{"compound": "Hf2TiCrN4", "space_group": "Imma, No. 74", "method": "r²SCAN", "cell volume per atom [Å³/atom]": 10.4}
{"compound": "ZrWS3Se", "space_group": "Pm", "system": "+4.5% uniaxial strain along [001]", "method": "GFN1-xTB (tight binding)", "remark": "doubtful: it relaxed to a cell whose proportions differ from the given one's by over 8%", "cell volume per atom [Å³/atom]": 20.3}
{"compound": "tungsten digermanide (WGe2)", "space_group": "I4/mmm, No. 139", "system": "+3.6% biaxial strain parallel to (001)", "method": "PET-MAD-S 1.6 (machine-learned potential)", "cell volume per atom [Å³/atom]": 15.9}
{"compound": "C13H6F3I2N", "space_group": "P212121, No. 19", "method": "r2SCAN+D3(BJ)", "cell volume per atom [Å³/atom]": 13.7, "measured": "volume 13.91 Å³/atom (120 K, diffraction)"}
{"compound": "Ag4CrNi3O8", "space_group": "R-3m", "method": "PBE+U", "cell volume per atom [Å³/atom]": 11.2}
{"compound": "GaAl2P3", "space_group": "P3m1, No. 156", "method": "MACE-MPA-0 (machine-learned potential)", "cell volume per atom [Å³/atom]": 20.8}
{"compound": "Sc2Co4SnGe", "space_group": "P4/nmm", "method": "r²SCAN", "cell volume per atom [Å³/atom]": 13.8}
{"compound": "C4O2Se4", "space_group": "P21/c", "system": "at 3 GPa", "method": "HSE06+D3", "cell volume per atom [Å³/atom]": 16.7}
{"compound": "W2CoPd2Si4", "space_group": "P3m1, No. 156", "method": "GGA-PBEsol", "cell volume per atom [Å³/atom]": 14.9}
{"compound": "anatase-type stannic oxide", "space_group": "I41/amd, No. 141", "method": "r²SCAN", "cell volume per atom [Å³/atom]": 13.7, "measured": "SnO2 (P42/mnm): volume 11.91 Å³/atom (diffraction)"}
{"compound": "Ta2CrCu", "space_group": "P4/mmm", "method": "vdW-DF", "cell volume per atom [Å³/atom]": 15.5}
{"compound": "Sn2PtS3Se3", "space_group": "P3m1", "system": "-0.8% biaxial strain in the (0001) plane", "method": "r2SCAN+D3(BJ)", "cell volume per atom [Å³/atom]": 22.8}